CdHg5S2Te4 [P3m1] | PET-OMat-S (machine-learned potential) | shear modulus (Hill average) 13.21 GPa | Young's modulus (Hill average) 35.33 GPa | elastic constant C11 57.42 GPa | elastic constant C12 26.10 GPa | elastic constant C13 23.73 GPa | elastic constant C33 63.25 GPa
Sc2HfNiCu2Al3 [Amm2], +3.6% (001) biaxial strain | SCAN | density of states within about 0.2 eV of the Fermi level 0.641 states/eV per atom
Mg2PN3 [Cmc21], +0.75% uniaxial strain along [001] | WC | calculated band gap 3.7 eV [measured: unstrained Mg2PN3 (Cmc21): band gap = 5.0 eV (powder, diffuse reflectance)]
TaW2S2Se4 [P3m1], at p = 2 GPa | HSE06+D3(BJ) | volume 19 Å³/atom
cubic perovskite BaVO3 | SCAN (remark: doubtful) | magnetic moment 0.2 μB/atom
Lu2InGa2N5 [I4mm] | PET-OMAD-S (machine-learned potential) | volume 12 Å³/atom
Si2ZrGeO8 [I-42m] | MACE-MPA-0 (machine-learned potential) | lowest optical phonon at the zone centre (negative if imaginary) 68.19 cm⁻¹
Ag2SnSbS4 [P2/m] | AM05 | density of states within about 0.2 eV of the Fermi level 0.215 states/eV per atom
TaCoIrNi [Pmmm] | PBEsol+SOC | density of states within about 0.2 eV of the Fermi level 0.637 states/eV per atom | largest spin moment on one atom 0.524 μB | largest orbital moment on one atom, in size 0.042 μB
ordered Sn0.75Ge0.25Se [R3m], uniaxially strained by +0.5% along [0001] | r2SCAN | calculated smallest direct gap 0.232 eV
SrLu2HfO6 [R-3], -2% biaxial strain in the (0001) plane | HSE06 | electron effective mass 0.44 m_e
SiZr3SnO10 [R3m] | SCAN+rVV10 (remark: doubtful: it includes the strain energy of another functional's geometry) | formation energy -3.0 eV/atom
Ni2Ge [P4/nmm] | PBEsol | density of states within about 0.2 eV of the Fermi level 0.266 states/eV per atom | energy relative to the Pnma structure 41.66 meV/atom
Lu2Bi4O9 [C2], lattice fixed to that of La2Bi4O9 | HSE12s | calculated band gap 2.6 eV
MoH3F3 [R3m], at p = 4 GPa | evGW0@r2SCAN | calculated smallest direct gap 5.838 eV
WRuIr2O8 [Cmm2] | PET-MAD-S 1.6 (machine-learned potential) (remark: without LO-TO splitting) | highest zone-center phonon 747 cm-1
C3N [Cmmm] | HSE06 (remark: doubtful: it includes the strain energy of another functional's geometry) | formation energy 0.0 eV/atom
FeAl [R-3m] | PBEsol (remark: not the ground state) | formation energy -0.1 eV/atom [measured: FeAl (Pm-3m): formation enthalpy = -51.1 kJ/mol (298 K)]
Y4PdAu2Zn [R-3m], -2% uniaxial strain along [11-20] | PBEsol | volume 22 Å³/atom
Pt3Fe3Cu2 [Cmmm] | r2SCAN | density of states within about 0.2 eV of the Fermi level 0.517 states/eV per atom | spin polarisation near the Fermi level -55.60 % | largest spin moment on one atom 3.317 μB
Y5Zr3N8 [R-3m] | PBEsol | density of states within about 0.4 eV of the Fermi level 0.210 states/eV per atom | shear modulus (Hill average) 152.6 GPa | Young's modulus (Hill average) 367.8 GPa | elastic constant C11 404.8 GPa | elastic constant C12 102.1 GPa | elastic constant C13 115.0 GPa
Cu3AsS4 [P-43m], -1.6% (001) biaxial strain | MACE-MPA-0 (machine-learned potential) | energy relative to the unstrained cell 1.804 meV/atom | mean in-plane stress, positive in tension -0.965 GPa
Ti3NbCN3 [Amm2] | WC | density of states within about 0.2 eV of the Fermi level 0.353 states/eV per atom
Ta4Mn [I4/m] | PBEsol | density of states within about 0.2 eV of the Fermi level 0.844 states/eV per atom